Calculated properties

[LDA] Al3Bi3N8 (P-6), at 15 GPa: V/N = 12.8 Å³ per atom
[PBEsol] Ni2SiGe (Pmc2_1): V/N = 12.5 Å³ per atom
[LDA] Si5C7 (Amm2), at 1.5 GPa: V/N = 12.1 Å³ per atom
[r²SCAN] Sr2ZrHfO6 (Fm-3m): V/N = 14.1 Å³ per atom
[PBE] Ti2CN (Pmm2), +1.6% uniaxial strain along [010]: V/N = 10.5 Å³ per atom
[PBEsol+D3(BJ)] In2Ga2As3Sb (Pm), +1% biaxial strain in the (001) plane: V/N = 26.3 Å³ per atom
[PET-OMat-S (machine-learned potential)] TaSiC2 (P3m1): V/N = 12.4 Å³ per atom
[non-SCC DFTB (tight binding)] silicon(IV) oxide (P6_222): V/N = 13.0 Å³ per atom; vs observed: volume 13.23 Å³/atom (diffraction)
[LDA] GeSb2S4 (R3m), +1% uniaxial strain parallel to [0001]: V/N = 21.7 Å³ per atom
[PET-OMat-S (machine-learned potential)] Mn3Ge (Pm-3m): V/N = 12.2 Å³ per atom
[LDA] Hf3SnO8 (P-4m2): V/N = 10.8 Å³ per atom
[PET-OMAD-S (machine-learned potential)] zinc-blende ZnS (F-43m), +0.8% uniaxial strain parallel to [001]: V/N = 19.3 Å³ per atom; vs observed: unstrained ZnS (F-43m): volume 20.51 Å³/atom (diffraction)
[PBE] SnGe4Si (Imm2), -1% biaxial strain in the (001) plane: V/N = 25.2 Å³ per atom
[GFN1-xTB (tight binding)] α-trisilicon tetranitride, -0.8% (0001) biaxial strain: V/N = 11.3 Å³ per atom; vs observed: unstrained Si3N4 (P31c): volume 10.49 Å³/atom (diffraction)
[r2SCAN+D3(BJ)-ATM] WVS3Se (P3m1): V/N = 18.5 Å³ per atom
[LDA] w-boron nitride: V/N = 5.8 Å³ per atom; vs observed: BN (F-43m): volume 5.91 Å³/atom (diffraction)
[PET-OMAD-S (machine-learned potential)] Ga2AlAs2Sb (Imm2), -0.75% uniaxial strain parallel to [100]: V/N = 24.6 Å³ per atom
[Stillinger-Weber (force field)] Cd3Zn3STe5 (Cm), -1.5% biaxial strain in the (001) plane: V/N = 28.9 Å³ per atom
[PET-OMat-S (machine-learned potential)] diplatinum silicide (P6_3/mmc), P = 3 GPa: V/N = 14.9 Å³ per atom; vs observed: Pt2Si (I4/mmm) at ambient pressure: volume 15.49 Å³/atom (diffraction)
[GFN1-xTB (tight binding)] Sn3Si (P3m1), -0.75% uniaxial strain parallel to [0001]: V/N = 30.6 Å³ per atom
[MACE-MPA-0 (machine-learned potential)] TiZn (R-3m): V/N = 16.1 Å³ per atom
[rev-vdW-DF2] Sn5C4Ge (R3m): V/N = 18.4 Å³ per atom
[rev-vdW-DF2] GeNbCSn (R3m): V/N = 19.5 Å³ per atom
[PBEsol] Ta2CSi (R-3m): V/N = 13.8 Å³ per atom
[PBE] VWCN (Pmm2): V/N = 9.7 Å³ per atom
[PBEsol] Au3In4Sn2 (P-3m1), +1.5% uniaxial strain parallel to [0001]: V/N = 23.8 Å³ per atom
[PBE] strontium diiodide (Fm-3m): V/N = 43.7 Å³ per atom; vs observed: SrI2 (Pbca): volume 41.45 Å³/atom (diffraction)
[GFN1-xTB (tight binding)] SnGe (P6_3mc), P = 1 GPa: V/N = 27.8 Å³ per atom
[r²SCAN] Ge5STe4 (Cm), -1.2% biaxial strain in the (001) plane: V/N = 26.3 Å³ per atom
[PBE] RuBiFe2O6 (R3), P = 3 GPa: V/N = 11.6 Å³ per atom
[WC] Sb4P3I3 (Pm), P = 3 GPa: V/N = 26.9 Å³ per atom
[PBE] WAl (P-6m2): V/N = 15.7 Å³ per atom